First-principles data

BaMgSe2 (R-3m) by PBEsol -> energy of formation -1.56 eV/atom
argutite (GeO₂), under biaxial strain of -0.5% in the (001) plane by HSE06@PBE -> calculated band gap 3.48 eV; vs experiment: unstrained GeO2 (rutile, P42/mnm): band gap 4.68 eV (10 K, optical absorption)